cubic TaTi (Pm-3m) | PBEsol | V/N 16.8 A^3/atom
orthorhombic Ge2N2O (Cmc21) | LDA | V/N 13.6 A^3/atom [experiment: volume = 13.68 Å³/atom (diffraction)]
monoclinic Zn3BeTe4 (Cm), Cm configuration, 42% heteroatomic pairs | MACE-MPA-0 (machine-learned potential) | V/N 28.0 A^3/atom
monoclinic CrMoW2N4 (Cm), biaxial ε∥ = +0.75%, (100) plane | PBE (remark: doubtful) | V/N 9.9 A^3/atom
monoclinic ordered Ge0.5Si2.5N4 (Pm), -3% strain applied along the [010] axis | PET-OMAD-S (machine-learned potential) | V/N 10.6 A^3/atom
calcite-type CdCO3, biaxial ε∥ = +3%, (0001) plane | CHGNet 0.3.0 (machine-learned potential) | V/N 12.2 A^3/atom [experiment: unstrained CdCO3 (R-3c): volume = 11.39 Å³/atom (diffraction)]
trigonal ZnHgSSe (P3m1) | Stillinger-Weber (force field) | V/N 23.9 A^3/atom
trigonal K2As2SnS6 (P-3) | PBE | V/N 27.0 A^3/atom [experiment: volume = 25.59 Å³/atom (293 K, diffraction)]
orthorhombic Ga2MnTi (Cmmm) | SevenNet-l3i5 (machine-learned potential) | V/N 14.4 A^3/atom
trigonal CuLiHBr (P3m1) | PET-MAD-S 1.6 (machine-learned potential) | V/N 15.0 A^3/atom
orthorhombic TiZr2TaSi8 (Amm2) | PET-OMAD-S (machine-learned potential) | V/N 15.2 A^3/atom
In3Ga3WO12 (R3) | PET-OMAD-S (machine-learned potential) | V/N 11.3 A^3/atom
cubic BiLi5O (F-43m), under 8 GPa | r2SCAN+D4 | V/N 14.0 A^3/atom
NiAs-type TiAs (P63/mmc), -0.8% biaxial strain in the (0001) plane | r2SCAN | V/N 17.5 A^3/atom
monoclinic Ga2In2P3Sb (Cm) | SevenNet-l3i5 (machine-learned potential) | V/N 25.7 A^3/atom
monoclinic AlInCu2O4 (P2/m), +1.5% strain applied along the [010] axis | SevenNet-0+D3(BJ) (machine-learned potential) | V/N 12.0 A^3/atom
tetragonal MgNaAs (P4/nmm) | PBE+D3(BJ) | V/N 22.3 A^3/atom [experiment: volume = 23.26 Å³/atom (diffraction)]
cubic HgTe (F-43m) | LDA | V/N 33.2 A^3/atom [experiment: volume = 33.70 Å³/atom (diffraction)]
monoclinic Pt2CoFeB4 (Pm), biaxial ε∥ = +0.8%, (100) plane | LDA | V/N 9.2 A^3/atom
rhombohedral ordered Sn0.2Si0.8 (R3m) | GFN1-xTB (tight binding) | V/N 23.7 A^3/atom
D023 Al3Zr, biaxial ε∥ = +1.5%, (001) plane | PBE | V/N 17.9 A^3/atom [experiment: unstrained Al3Zr (I4/mmm): volume = 17.34 Å³/atom (diffraction)]
orthorhombic Bi2Na2O3Se (Imm2) | MACE-MPA-0 (machine-learned potential) | V/N 21.5 A^3/atom
trigonal Ga2AlSbAs2 (P3m1) | PET-MAD-S 1.6 (machine-learned potential) | V/N 24.8 A^3/atom
gray tin (Sn) | GFN1-xTB (tight binding) | V/N 34.4 A^3/atom [experiment: volume = 34.19 Å³/atom (diffraction)]
Hf3TiC4 (Cmmm) | AM05 | V/N 11.6 A^3/atom
rock-salt ScN, -1.2% strain applied along the [110] axis | PET-MAD-S 1.6 (machine-learned potential) | V/N 11.1 A^3/atom [experiment: unstrained ScN (Fm-3m): volume = 11.46 Å³/atom (diffraction)]
rock-salt CsCl (Fm-3m) | WC | V/N 40.9 A^3/atom [experiment: volume = 43.24 Å³/atom (diffraction)]
Si-II | PET-MAD-S 1.6 (machine-learned potential) | V/N 15.2 A^3/atom [experiment: Si (Fd-3m): volume = 20.02 Å³/atom (diffraction)]
monoclinic CdZn3S2SeTe (Cm), biaxial ε∥ = +1%, (001) plane | PBEsol | V/N 23.7 A^3/atom
Ga5ScN6 (Cm) | PBEsol | V/N 11.8 A^3/atom
hexagonal MoSSe (P63mc), biaxial ε∥ = +1.5%, (0001) plane | PBE+D3(BJ) | V/N 18.9 A^3/atom
simple cubic Sb, under 8 GPa | PBEsol | V/N 26.0 A^3/atom [experiment: Sb (Pm-3m) at ambient pressure: volume = 31.55 Å³/atom (diffraction)]